Task: estimate the HISS+SOC result for RaSe (Fm-3m) (lattice parameters set to RaTe values).
Answer: calculated energy band gap 2.75 eV

Q: What does DFT (PBEsol) give for cubic ZnSe?
A: The atomic volume is 22.4 A^3/atom.
Measurements on it find a volume of 22.55 Å³/atom (diffraction).

Q: What does vdW-DF-cx give for Ta2Mo2CN3 (Pmm2)?
A: The D(E) averaged from about 0.2 eV below to about 0.2 eV above E_F is 0.346 states/eV per atom.

Q: What does DFT (PBEsol) give for FePdPt2 (P4/mmm)?
A: The E_form is -0.15 eV per atom.

Q: What does r2SCAN meta-GGA give for CaLa2TiO6 (R3) (remark: doubtful)?
A: The atomic volume is 13.6 A^3/atom.

Task: estimate the MACE-MPA-0 (machine-learned potential) result for ordered HgSe0.25Te0.75 (P3m1) (lattice parameters set to Hg4STe3 values).
Answer: minimum optical phonon frequency ω_min at the Γ point (imaginary modes negative) 18.80 cm-1

Q: What does DFT (PBEsol) give for wurtzite GaN (P63mc) (+2.4% uniaxial strain along [1-100])?
A: The calculated energy band gap is 1.76 eV.
When unstrained GaN (2H, P63mc) is measured, the band gap is 3.39 eV (direct).

Q: What does SCAN+rVV10 give for CaAg2S2 (P-3m1)?
A: The CBM effective mass is 0.20 m_e.

Task: estimate the SG4 result for rock-salt PbTe (uniaxial [111] strain of +1.2%).
Answer: minimum optical phonon frequency ω_min at the Γ point (imaginary modes negative) 48.67 cm-1

Q: What does mBEEF give for VHfCN (I41md)?
A: The atomic volume is 10.4 A^3/atom.

Q: What does HISS give for δ-AuSn (P63/mmc) (remark: doubtful: the k-mesh, or the interpolation on it, may be too coarse; without LO-TO splitting)?
A: The highest Γ-point phonon frequency is 159 cm-1.

Q: What does DFT (PBEsol) give for Sr2RuGa (R3m)?
A: The atomic volume is 31.7 A^3/atom.